Formula & Space group & Case & Functional & Remark & Result & measured \\
\hline
Ba3Bi2 & P-3m1 & on the lattice of Sr3Bi2 & PBEsol & without LO-TO splitting & highest optical phonon frequency at Γ 120 cm-1 & - \\
AlSb$_{3}$S$_{2}$Se$_{4}$ & Cm & - & LMBJ & doubtful & hole effective mass (harmonic mean over directions) 0.853 m_0 & - \\
W$_{2}$MnCo$_{3}$Ga$_{2}$ & I4mm & - & PBEsol & - & density ρ 12.54 g/cm^3; avg. NN distance r$_{NN}$ 2.501 Å; lattice constant a 3.833 Å; unit-cell parameter c 13.32 Å; avg. distance from Co to its 12 NNs 2.594 Å; avg. distance from Mn to its 12 NNs 2.604 Å & - \\
WP$_{4}$ & C2/c & - & PBEsol & doubtful & intrinsic resistivity at 300 K 31.9 micro-ohm cm & - \\
Fe2CoGa & F-43m & - & revTPSS & - & cell volume per atom 11.2 A^3/atom & Fe2CoGa (Fm-3m): volume 11.99 Å³/atom (diffraction) \\
TiV$_{2}$SiC$_{4}$ & Pmm2 & - & HSE06 & - & cell volume per atom 11.3 A^3/atom & - \\
hexagonal La2O3 & P-3m1 & - & r²SCAN & - & ω$_{max}$(Γ) of the simulation cell 532.3 cm-1 & - \\
Hf$_{2}$RuNi & P4/mmm & - & PET-OMat-S (machine-learned potential) & - & lowest optical phonon frequency at Γ (imaginary shown as negative) 78.10 cm-1 & - \\
Nb6MoW3 & Amm2 & - & HSE06 & - & DOS within ~0.4 eV of E$_{F}$ 0.739 states/eV per atom; ΔE$_{mix}$ vs. I4/mmm Nb$_{3}$Mo$_{2}$ and I4/mmm Nb$_{3}$W$_{2}$ 0.903 meV per atom & - \\
ordered Sr$_{0.5}$Ca$_{0.5}$Cl$_{2}$ & P4/mmm & - & HSE06 & - & computed E$_{g}$ 6.28 eV & - \\
Zr2N2Te & P63/mmc & - & HSE06 & without LO-TO splitting & highest optical phonon frequency at Γ 630 cm-1 & - \\
AuCaBi & F-43m & - & WC & - & DOS within ~0.4 eV of E$_{F}$ 0.148 states/eV per atom & - \\
ordered Ga$_{0.8}$Al$_{0.2}$N & Imm2 & - & HSE06 & - & computed lowest direct bandgap 3.404 eV & Ga0.8Al0.2N (alloy, P63mc): optical gap 3.88 eV (film, n-type, on sapphire, from transmission cut-off near 320 nm, nominal composition, optical transmission) \\
Ti$_{4}$Ru$_{3}$Ag & Pmmm & - & WC & - & DOS within ~0.2 eV of E$_{F}$ 0.697 states/eV per atom & - \\
MgAl2TiO6 & R3 & -3.6% uniaxial strain along [0001] & r²SCAN & - & energy relative to the unstrained structure 12.32 meV per atom; uniaxial stress (tension positive) -11.72 GPa & - \\
Rh$_{2}$ZnGe & P4/mmm & - & r²SCAN & - & cell volume per atom 13.6 A^3/atom & - \\